Simulation summary

1. Zn3(SO4)2(TeO3) (P1): r²SCAN high-frequency dielectric constant ε∞ (r2SCAN) 2.81
2. NaTa3N5 (Cmcm): GGA-PBE ΔHf -0.95 eV/atom
3. Cs2Mn4S5 (C2/m): GGA-PBE maximum local moment m_max 3.50 μ_B, Js 0.00 T
4. GePN3 (C2/c): r2SCAN+rVV10 net spin moment 0.00 μB per atom
5. MnO (P63/mmc): r2SCAN+U+rVV10 crystallographic density Dx 5.41 g/cc, E_hull (compound itself excluded from the hull) 38 meV atom⁻¹; vs experiment: MnO (manganosite, Fm-3m): density 5.364 g/cm³ (printed as specific gravity)
6. PtXeF6 (P-1): r²SCAN calculated band gap Eg 0.00 eV
7. RbMoRe2As3 (Pm): r2SCAN+rVV10 net spin moment 0.00 μB per atom
8. LaNiGe (Pnma): r²SCAN modulus of rigidity (G) 41 GPa, Young's modulus (Y) 105 GPa
9. POF3 (R3m): GGA-PBE mean atomic volume 21.3 A^3/atom
10. TlMgVO4 (R3): an optimally tuned hybrid with spin-orbit coupling calculated band gap Eg 5.25 eV
11. TiNiGe (P63mc): r²SCAN mean atomic volume 14.2 A^3/atom
12. MgAl2H8 (P2): HSE calculated band gap Eg 4.69 eV
13. LiSc2C (P-3m1): r²SCAN mean atomic volume 19.5 A^3/atom
14. Fe6NiRh (P4/mmm): r²SCAN E_hull (compound itself excluded from the hull) 18 meV atom⁻¹, cohesive energy (E_coh) 4.86 eV/atom, DOS at the Fermi level 0.65 per eV per atom
15. Ra4Ba2Au3As3 (P-3m1): r2SCAN+rVV10 ΔHf -0.98 eV/atom
16. CaCu2 (P6/mmm): GGA-PBE mean atomic volume 19.8 A^3/atom
17. BaSrCu4O4 (I-4m2): r²SCAN incompressibility 79 GPa
18. NaAcSe2 (P63mc): r2SCAN+rVV10 ΔHf -1.96 eV/atom
19. Mn3CoNi3Sn (Pmm2): GGA-PBE ΔHf -0.05 eV/atom
20. Rb2MgBr2Cl2 (I4/mmm): r2SCAN+rVV10 mean atomic volume 29.9 A^3/atom
21. ZrTi4C5 (I4/m): GGA-PBE net spin moment 0.00 μB per atom
22. β-Ni(OH)2: GGA-PBE net spin moment 0.00 μB per atom
23. Sc3Pb (Pm-3m): GGA-PBE net spin moment 0.55 μB per atom
24. GaSe (P63mc): GGA-PBE crystallographic density Dx 4.30 g/cc, E_hull (compound itself excluded from the hull) -92 meV atom⁻¹, cohesive energy (E_coh) 3.22 eV/atom; vs experiment: GaSe (hexagonal, layered): density 5.03 g/cm³
25. MnRuF6 (R-3): r2SCAN+U (remark: the magnetic order is undecided) maximum local moment m_max 4.18 μ_B, Js 0.33 T
26. Li11BiO8 (P-3m1): HSE calculated band gap Eg 3.00 eV
27. Cd2SnS4 (Imma): r2SCAN+rVV10 mean atomic volume 23.0 A^3/atom
28. Cu2ZnWO5 (P4/n): r²SCAN net spin moment 0.00 μB per atom
29. Y2NCl3 (C2/c): GGA-PBE ΔHf -2.15 eV/atom
30. half-Heusler MnNiSb (F-43m): GGA-PBE maximum local moment m_max 3.62 μ_B, Js 0.90 T, spin polarization ratio at the Fermi energy (absolute value) 100 %, lowest energy among non-FM spin configurations, referenced to FM 180 meV per magnetic atom; vs experiment: ordered moment 3.85 μB (for Mn, XMCD sum rules), saturation magnetisation 0.842 T (C1_b half-Heusler)
31. MoGaB (Cmcm): r²SCAN modulus of rigidity (G) 133 GPa, Young's modulus (Y) 333 GPa
32. CoAsO4 (Cmmm), no spin: r2SCAN+U crystallographic density Dx 6.16 g/cc